Crystal	Space group	System	Method	Remark	Result	observed
FeSi	P2₁/c, No. 14	-	r²SCAN+rVV10	-	density of states within about 0.2 eV of the Fermi level 0.491 states/eV per atom; spin polarisation near the Fermi level -80.43 %; largest spin moment on one atom 1.119 μB	-
MnRhNiAl	Pmmm, No. 47	-	r2SCAN meta-GGA	without LO-TO splitting	highest zone-center phonon 350 cm⁻¹	-
ordered Ga₀.₈₇₅Al₀.₁₂₅Se₀.₆₂₅S₀.₃₇₅	P3m1, No. 156	biaxially strained by +2.25% in the (0001) plane, cell otherwise fixed	HSE06+D3	-	mean distance to the nearest neighbour 2.432 Å; shortest distance from Al to its first shell of neighbours 2.448 Å; longest distance from Al to its first shell of neighbours 2.505 Å	-
Hf2Ir2Co2InGa	P-4m2	P-4m2 order with 33% unlike pairs	PBEsol+DMFT	-	largest lasting moment of a d shell in the paramagnet 0.545 μB; largest instantaneous moment of a d shell 1.474 μB; mass enhancement of the quasiparticles 1.740	-
CeIr₃B	Pm-3m, No. 221	-1.6% (001) biaxial strain	MACE-MPA-0 (machine-learned potential)	-	volume 15 Å³ per atom	-
C₄H₁₂CuN₂O₄	P2₁/c, No. 14	-	rVV10	-	largest spin moment on one atom 0.583 μB	-
ScTi₂VO₆	R3, No. 146	-	r2SCAN meta-GGA	-	formation energy -3.2 eV per atom	-
ordered GaP₀.₅Sb₀.₅	P3m1, No. 156	P3m1-ordered, unlike-pair fraction 38%	r2SCAN meta-GGA	-	formation energy -0.3 eV per atom	-
NaPbLaBr6	P3	-	r2SCAN meta-GGA	-	shear modulus (Hill average) 14.35 GPa; Young's modulus (Hill average) 37.39 GPa; elastic constant C11 47.41 GPa; elastic constant C12 20.58 GPa; elastic constant C13 26.43 GPa	-
FePt₃	Cmcm, No. 63	-	PET-OMat-S (machine-learned potential)	not the ground state	formation energy -0.2 eV per atom	FePt3 (Pm-3m): formation enthalpy -82.78 kJ/mol (high-temperature direct synthesis calorimetry)
Zr₂Si	I4/mcm, No. 140	-	DFT (PBEsol)	-	density of states within about 0.2 eV of the Fermi level 0.511 states/eV per atom	-
Ca₇Sb₃O₂	I4/mmm, No. 139	with the lattice vectors of Ca₇Bi₃O₂	r2SCAN meta-GGA	-	density of states within about 0.4 eV of the Fermi level 0.379 states/eV per atom; shear modulus (Hill average) 28.04 GPa; Young's modulus (Hill average) 69.39 GPa; elastic constant C11 90.76 GPa; elastic constant C12 31.31 GPa; elastic constant C13 32.43 GPa	-
C₉H₃Cl₂NO₂S	C2/c, No. 15	-	HSE06+D3	-	lattice constant a 18.23 Å; lattice constant b 5.825 Å; lattice constant c 19.31 Å; density 1.776 g/cm³; mean distance to the nearest neighbour 1.318 Å; β of the conventional cell 108.5 °	a = 18.03 Å (single crystal, 120 K, single-crystal X-ray diffraction, on the paper's own axes)
La₂AgAuO₄	P-1, No. 2	-	r²SCAN-L	-	calculated band gap 2.0 eV	-
triple perovskite Ba₃CoNb₂O₉	-	-	v2-sregTM	-	density of states within about 0.4 eV of the Fermi level 0.236 states/eV per atom; spin polarisation near the Fermi level -99.26 %; largest spin moment on one atom 2.643 μB	ordered moment 1.02 μB (for Co, 0.244 K, neutron powder diffraction)
ordered PbMgS₀.₅Se₁.₅	P4mm, No. 99	at 3 GPa	M06-HF	-	calculated smallest direct gap 5.968 eV	-
La₂CI₂	P-3m1, No. 164	with the lattice vectors of Y₂CI₂	HSE06+D3(BJ)	-	calculated band gap 0.4 eV	-
SbH3	Ama2	-	sX-LDA	doubtful: it relaxed to a cell whose proportions differ from the given one's by over 8%	calculated smallest direct gap 3.277 eV	-
BaAg2GeSSe3	P1	-	LAK	doubtful: it includes the strain energy of another functional's geometry	formation energy -0.9 eV per atom	-
1T-HfS₂	-	+2% [0001] uniaxial strain	rev-vdW-DF2	-	hole mass (harmonic mean over directions) 0.748 m_e; energy relative to the unstrained cell 0.762 meV/atom; uniaxial stress, positive in tension 0.670 GPa	-
rutile MoO2	P42/mnm	-	HSE06 hybrid DFT	-	calculated band gap 0.0 eV	-
ordered InP₀.₅Sb₀.₅	Pmc2₁, No. 26	-	HSE06 hybrid DFT	-	density 5.286 g/cm³; mean distance to the nearest neighbour 2.630 Å; lattice constant a 4.382 Å; lattice constant b 7.607 Å; lattice constant c 7.208 Å; mean distance from the In site to its 4 nearest neighbours 2.696 Å	-
MgIrLi₂	I4/mmm, No. 139	-	optB86b-vdW	without LO-TO splitting	highest zone-center phonon 438 cm⁻¹	-
Gd2O3	P63/mmc	-	DFT (PBEsol)	-	bulk modulus 136 GPa	Gd2O3 (Ia-3): bulk modulus 125 GPa (powder, equation of state)
Mn₅Fe	Cm, No. 8	-0.8% (100) biaxial strain	HSE06 hybrid DFT	-	volume 10 Å³ per atom	-
Li9NSe3	Pm-3m	-	MACE-MPA-0+D3(BJ) (machine-learned potential)	-	shear modulus (Hill average) 41.95 GPa; Young's modulus (Hill average) 100.2 GPa; elastic constant C11 100.3 GPa; elastic constant C12 31.62 GPa; elastic constant C44 47.97 GPa; Poisson's ratio (Hill average) 0.194	-
Sb₄MnSe₈	R-3m, No. 166	+2.4% (0001) biaxial strain	HSE06 hybrid DFT	-	calculated band gap 0.0 eV	-
MnCoNi14	Amm2	-	MACE-MPA-0 (machine-learned potential)	-	formation energy 0.0 eV per atom	-
C₅N₄	R3c, No. 161	-	HSE06+D3	doubtful	electron effective mass 2.75 electron masses	-
tetragonal YC₂	-	-2% [110] uniaxial strain	PBEsol+SOC	-	volume 13 Å³ per atom	unstrained YC2 (I4/mmm): volume 13.95 Å³/atom (diffraction)
Nb4Mo3Ru	Pmmm	+2% biaxial strain in the (001) plane, other dimensions held	PET-OMat-S (machine-learned potential)	-	energy relative to the unstrained cell 19.07 meV/atom; mean in-plane stress, positive in tension 8.726 GPa	-
Nb₂ZnAl₃	R-3m, No. 166	-	WC	-	calculated band gap 0.0 eV	-